Calculated properties

Cs8TeS in Fm-3m by r2SCAN+rVV10 -> formation energy per atom -0.62 eV/atom
Mn2Te2Se in C2/c by r2SCAN+rVV10 -> formation energy per atom -0.50 eV/atom
Th3Ni3Bi4 in I-43d by HSEsol -> formation energy per atom -0.88 eV/atom
CaNiPd6 in Fm-3m, No. 225 by r2SCAN -> formation energy per atom -0.22 eV/atom
YPON2 in Pnma by r2SCAN -> formation energy per atom -1.28 eV/atom
LiAl(SeO4)2 in C2 by r2SCAN -> formation energy per atom -1.41 eV/atom
Ni2ScNbO6 in P21/c, No. 14 by r2SCAN+U -> formation energy per atom -2.53 eV/atom
Be2InSi2N5 in Pc, No. 7 by r2SCAN -> formation energy per atom -1.07 eV/atom
Au2RuO5 in Imma, No. 74 by r2SCAN+rVV10 -> formation energy per atom -0.51 eV/atom
Al3Si4Sb3 in Pm, No. 6, no spin by r2SCAN+rVV10 -> formation energy per atom -0.08 eV/atom
Sc2Te2Se in P3112, No. 151 by r2SCAN+rVV10 -> formation energy per atom -1.60 eV/atom
1T-titanium(IV) sulfide by rev-vdW-DF2 -> formation energy per atom -1.40 eV/atom [expt.: formation enthalpy -407 kJ/mol (powder, thermochemical tables of Kubaschewski et al.)]